double perovskite MnNd₂NiO₆, double counting: following, bands: r2scan, kelvin: 600, wavelength: 633 by r2SCAN+DMFT at 600 K with no U on the anions, paramagnetic, at long wavelengths => n(ω→0) from DMFT 2.32
strontium nickel tungsten oxide (Sr₂NiWO₆) [I4/m, No. 87] by r²SCAN => crystal density 6.98 g/cc, energy relative to competing phases -36 meV atom⁻¹, E_coh 5.95 eV atom⁻¹ [expt.: Sr2NiWO6 (tetragonal double perovskite, I4/m): density = 6.97 g/cm³ (powder, nanostructure, 292 K, X-ray density, nanocrystalline, 49 nm crystallites, XRD Rietveld refinement)]
bismuth molybdenum oxide (BiMoO₄) [Pnna, No. 52] by r²SCAN (remark: the magnetic order is undecided) => maximum local moment m_max 0.48 μB, μ0M 0.13 T, energy of the lowest non-ferromagnetic order relative to the ferromagnetic state 3 meV per magnetic atom
B₂O₆Tl₂Zr [R3̄m, No. 166] by optB86b-vdW => crystal density 6.57 g/cc, energy relative to competing phases -1 meV atom⁻¹
Ba₈Bi₄H₂O [I4/mmm, No. 139] by HSE => magnetic moment per atom 0.00 μB per atom
L12 Ag₃Mg(2 2 1) surface by r²SCAN => electron work function 4.11 eV
copper cadmium tin sulfide (Cu₂CdSnS₄) [Pmn2₁, No. 31] by HSE => theoretical energy band gap 1.16 eV [expt.: Cu2CdSnS4 (I-42m): band gap = 1.38 eV]
Na-Zn-Al compound NaZn₂Al₄ [Cmmm, No. 65], (1 1 0) face by r²SCAN => electron work function 3.30 eV
scandium indium sulfide (Sc₃InS₆) [R3, No. 146] by r²SCAN => E_form -1.79 eV atom⁻¹
CdInSbTe [Pmn2₁, No. 31], temperature: 600, bands: hse06, carriers: electrons, doping: 19 by r2SCAN's bands fitted to HSE06's (with spin-orbit coupling) => electronic band gap used (HSE06 hybrid functional, spin-orbit effects included) 0.65 eV
calcium titanium oxide (Ca₂Ti₃O₈) [C2/m, No. 12] by DD-r2SCANH => theoretical energy band gap 5.25 eV
rock-salt MgSe by phonons at Γ and the response to a field (r2SCAN) => static permittivity entered in the AMSET transport calculation 17.1, effective phonon energy for polar optical scattering 39 meV
V-Fe compound VFe [Pm3̄m, No. 221] by r²SCAN => maximum local moment m_max 2.47 μB, μ0M 0.38 T, spin polarization ratio at the Fermi energy (absolute value) 34 % [expt.: ordered moment = 1.14 μB (CsCl type, ordered, for Fe, approximate, derived from sublattice moments of 80% ordered sample), saturation moment per atom = 0.41 μB (saturation magnetisation)]
lanthanum titanium nitride (LaTiN₂) [P4/nmm, No. 129] by r²SCAN => cell volume per atom 14.4 Å³ per atom
strontium arsenide (Sr₃As₄) [Fdd2, No. 43] by r²SCAN => cell volume per atom 28.8 Å³ per atom [expt.: volume = 28.30 Å³/atom (diffraction)]
Ba2GeTe4 [Ama2] by HSE => theoretical energy band gap 1.48 eV